When a trigonal CrTiSe<sub>2</sub>(11-20) slab (P-3m1, no. 164) (5.4 Å film) is calculated with PBEsol, the surface energy is 0.86 J/m².

When a rhombohedral ordered AlP<sub>0.8</sub>As<sub>0.2</sub>(11-20) slab (R3m, no. 160) (7.8 Å film) is calculated with PBE, the electron affinity is 4.32 eV.

We ran rev-vdW-DF2 on a two-dimensional crystal of α-GeS (3 layers) and found that its ionization energy is 5.11 eV. Experimentally, GeS (orthorhombic layered, Pnma) has an ionisation energy of 5.74 eV (XPS).

When a chalcopyrite CdGeAs<sub>2</sub>(110) slab (8.4 Å film) is calculated with r2SCAN, the electron affinity is 4.44 eV.

When tetragonal AuCo (P4/mmm, no. 123) is calculated with r2SCAN, the volume is 14.6 Å³ per atom.

When the neutral lutetium vacancy in MgCu2-type Al<sub>2</sub>Lu (24-atom cell) is calculated with r2SCAN, the mean outward shift of the defect site's first shell of neighbours is 0.011 Å and the largest shift of a host atom is 0.167 Å.

We ran PBEsol on a tetragonal ScCuSe<sub>2</sub>(110) slab (I-42d, no. 122) (4.0 Å film) and found that its surface energy is 0.26 J/m².

When tetragonal NiCoFe<sub>2</sub> (P4/mmm, no. 123) is calculated with LDA, the density of states within about 0.2 eV of the Fermi level is 1.256 states/eV per atom, the mean Fermi velocity is 2.187 10⁵ m/s, the spin polarisation near the Fermi level is -74.70 % and the largest spin moment on one atom is 2.583 μB.

When a neutral Ga vacancy in LiCuGa2S4 (I-42m) (32-atom cell) is calculated with PBEsol, the mean outward shift of the defect site's first shell of neighbours is -0.185 Å and the largest shift of a host atom is 0.220 Å.

We ran r²SCAN+rVV10 on indium at the aluminum position in AlN (1 in 18) (remark: doubtful: it includes the strain energy of another functional's geometry) and found that its substitution energy is 3.72 eV.

When the (001) surface of β-RuP4 (P-1) (4.7 Å film) is calculated with LDA (remark: doubtful: it includes the strain energy of another functional's geometry), the surface energy is 1.80 J/m².

We ran PBEsol on monoclinic Sc<sub>9</sub>GaY<sub>2</sub>N<sub>12</sub> (C2/m, no. 12) (remark: doubtful: it includes the strain energy of another functional's geometry) and found that its energy of mixing from YSc3N4 and GaSc3N4 in the Cmmm structure is 13.06 meV/atom.

We ran LDA on a rutile-type IrO<sub>2</sub>(001) slab (8.0 Å film) and found that its surface energy is 3.42 J/m².

When orthorhombic Nb<sub>4</sub>Ta<sub>4</sub>C<sub>7</sub>P (Imm2, no. 44) is calculated with PET-OMat-S (machine-learned potential), the bulk modulus is 243 GPa.

We ran revPBE on a (11-20) film of YAlO3 (about 11 Å thick) and found that its ionization energy is 6.32 eV.

When tetragonal CoFeB<sub>2</sub> (I-4m2, no. 119) is calculated with MACE-MPA-0 (machine-learned potential), the formation energy is -0.36 eV per atom.

When AlGaIn2SbAs3 (Pmm2, orthorhombic) is calculated with HSE03 (remark: doubtful: it includes the strain energy of another functional's geometry), the energy of mixing from In2GaAlSb4 and In2GaAlAs4 in the Pmm2 structure is 10.46 meV/atom.

We ran r²SCAN+rVV10 on a two-dimensional crystal of monoclinic ordered HfSe<sub>0.75</sub>S<sub>1.25</sub> (Cm, no. 8) (1 layer) and found that its ionization energy is 6.25 eV.

We ran rev-vdW-DF2 on a neutral Li interstitial (Li(i)) in niobium tungsten telluride NbWTe4 (No. 187) (24-atom host supercell, chemical potentials taken from the elemental phases) and found that its formation energy is -1.00 eV.

We ran r2SCAN on hafnium at the niobium position (site 1 of 2) in trigonal VNb<sub>2</sub>Ta<sub>3</sub>C<sub>3</sub> (P3m1, no. 156) (1 in 8) and found that its substitution energy is -0.10 eV.

We ran LDA on trigonal Mn<sub>2</sub>CaSb<sub>2</sub> (P-3m1, no. 164) (under -2.4% of biaxial strain in the (0001) plane (on the ordered crystal's own axes)) (remark: doubtful) and found that its density of states within about 0.4 eV of the Fermi level is 0.445 states/eV per atom.

We ran r2SCAN on hexagonal CrSi<sub>2</sub> (P6<sub>4</sub>22, no. 181) (remark: doubtful: it includes the strain energy of another functional's geometry) and found that its formation energy is -0.23 eV per atom. Experimentally, it has a formation enthalpy of -23 kcal/mol (298 K).

When a monoclinic AuRbBr<sub>3</sub>(010) slab (C2/m, no. 12) (11.2 Å film) is calculated with HSE06@PBE, the computed band gap is 1.64 eV.

We ran LDA on cobalt at the nickel position in cubic NiNbSi (F-43m, no. 216) (12.5% Co) (remark: doubtful) and found that its density of states within about 0.4 eV of the Fermi level is 0.750 states/eV per atom.

We ran HSE06 on monoclinic NbLaBa<sub>2</sub>O<sub>6</sub> (C2/m, no. 12) and found that its computed smallest direct gap is 4.554 eV.

When an orthorhombic WNb<sub>2</sub>CN<sub>2</sub>(010) slab (Amm2, no. 38) (8.8 Å film) is calculated with PBEsol, the work function is 4.25 eV.

When a rhombohedral PdRuSi<sub>4</sub>(11-20) slab (R-3m, no. 166) (4.0 Å film) is calculated with PBE, the surface energy is 1.04 J/m².

We ran PBE0@PBE on rock-salt TlBr (Fm-3m) and found that its computed band gap is 3.65 eV. Measurements on TlBr (Pm-3m) find a band gap of 2.63 eV (single crystal, luminescence excitation spectra).

When ZrN (P63/mmc) is calculated with r2SCAN, the lattice constant a is 3.186 Å and the lattice constant c is 5.490 Å.

When monoclinic In<sub>2</sub>K<sub>3</sub>Cs<sub>9</sub>As<sub>6</sub> (Pm, no. 6) is calculated with PBE, the formation energy is -0.39 eV per atom.

When a rhombohedral SbAs(11-20) slab (R3m, no. 160) (14.2 Å film) is calculated with r²SCAN+D4, the ionization energy is 4.75 eV.

We ran PBEsol on orthorhombic SnHfO<sub>4</sub> (Cmmm, no. 65) and found that its lattice constant a is 6.774 Å, its lattice constant b is 6.825 Å and its lattice constant c is 3.195 Å.